Simulation summary

We ran DFT-PBE on hafnium silicate (P2₁/m) (remark: without LO-TO splitting) and found that its highest-frequency Γ mode without LO–TO splitting is 996 1/cm. Experiment gives HfSiO4 (I41/amd) a highest zone-centre phonon of 1018 cm⁻¹ (Raman spectroscopy).
When CaGa2PbO6 (R-3) (at 3 GPa) is calculated with WC, the theoretical Eg (direct) is 2.540 eV.
We ran WC on AuAg₂In (Fm3̄m) and found that its E_form is -0.07 eV per atom.
When SiSn (P3m1) is calculated with DFT (r2SCAN), the E_form is 0.16 eV per atom.
When Ga₇InAs₈ (Pm) is calculated with HSE06@PBE, the theoretical Eg (direct) is 0.986 eV.
We ran hybrid DFT (HSE06) on hafnium titanate (I4̄m2) (at 10 gigapascals) and found that its theoretical Eg (direct) is 4.120 eV.
When Rb₄GeS₄ (P4̄3m) (ε_biax = -1.5% in the (001) plane) is calculated with DFT-PBEsol, the strain energy per atom is 1.786 meV per atom and the half-trace of the in-plane stress tensor (compression negative) is -0.583 GPa.
We ran DFT (r2SCAN) on ScInN₂ (P4/mmm) (ε_[001] = +2%, uniaxial) and found that its lowest optical-branch frequency at the BZ center (negative for an imaginary mode) is 158.2 1/cm.
We ran rigid-ion Morse (force field) on Ba₃SnTi₂O₉ (P4/mmm) (ε_[001] = -0.8%, uniaxial) and found that its average volume per atom is 13.2 Å^3/atom.
When wurtzite zinc sulfide (starting from the wurtzite structure) is calculated with DFT-PBEsol, the energy per atom referenced to form 1 in space group P63mc is 2.16 meV per atom.
When a sheet of AlPN2 (+1.6% biaxial strain in its plane) is calculated with hybrid DFT (HSE06), the theoretical Eg (direct) is 2.963 eV.
We ran PET-MAD-S 1.6 (machine-learned potential) on Si₅C₃ (P4̄3m) (remark: without LO-TO splitting) and found that its highest-frequency Γ mode without LO–TO splitting is 708 1/cm.
We ran DFT-PBEsol on Cd3P2 (Pn-3m) (remark: doubtful) and found that its electronic DOS in a window of about ±0.2 eV centered on the Fermi energy is 0.112 states/eV per atom.
We ran DFT (r2SCAN) on Ba₂ZrPbO₆ (I4/m) (+1.6% equibiaxial strain in (001), other strain components zero) and found that its average electron effective mass is 0.37 m_e.
When BiGaO3 (R-3c) is calculated with PBE+D3 (remark: without LO-TO splitting), the highest-frequency Γ mode without LO–TO splitting is 665 1/cm.
When cobalt monosilicide (Fm3̄m) is calculated with MACE-MPA-0 (machine-learned potential), the E_form is 0.12 eV per atom. Experiment gives CoSi (P213) a formation enthalpy of -100 kJ/mol, or -0.52 eV/atom (298 K).
We ran MACE-MPA-0+D3(BJ) (machine-learned potential) on ZnScAlO4 (Imma) (remark: without LO-TO splitting) and found that its highest-frequency Γ mode without LO–TO splitting is 671 1/cm.
When HfZrN₂ (P3m1) is calculated with AM05 (remark: doubtful: the k-mesh, or the interpolation on it, may be too coarse), the electronic DOS in a window of about ±0.4 eV centered on the Fermi energy is 0.250 states/eV per atom.
When cesium lead bromide (Pm3̄m) (in the unit cell of CsHgBr₃) is calculated with LAK, the hole effective mass mh* harmonically averaged over directions is 0.129 m_e. When unstrained CsPbBr3 (Pnma) is measured, the hole mass is 0.26 m_e (angle-resolved photoelectron spectroscopy).
When W₂MoSi₆ (C222) (ε_biax = +1% in the (001) plane) is calculated with DFT-PBE, the cell length a is 4.659 Å, the b lattice parameter is 8.078 Å, the c is 6.589 Å, the ρ_calc is 8.465 g cm⁻³, the mean nearest-neighbor separation is 2.567 Å and the minimum distance from W to its nearest neighbors is 2.583 Å.
We ran rev-vdW-DF2 on RhCu₅Al₆ (Pmmm) (remark: doubtful) and found that its electronic DOS in a window of about ±0.4 eV centered on the Fermi energy is 0.233 states/eV per atom.
When La₃YAl₄O₁₂ (Im3̄m) (at 3 gigapascals) is calculated with PET-OMat-S (machine-learned potential), the lowest optical-branch frequency at the BZ center (negative for an imaginary mode) is -130.3 1/cm.
We ran DFT-PBE on Ruddlesden–Popper Sr₄V₃O₁₀ and found that its cell length a is 3.850 Å, its c is 28.23 Å, its ρ_calc is 5.264 g cm⁻³, its mean nearest-neighbor separation is 2.098 Å, its minimum distance from O to its nearest neighbors is 1.925 Å and its longest O–X distance (X = first-shell neighbor) is 1.982 Å.
When D022 tantalum trialuminide (ε_[001] = +2%, uniaxial) is calculated with DFT-PBE (remark: without LO-TO splitting), the highest-frequency Γ mode without LO–TO splitting is 350 1/cm.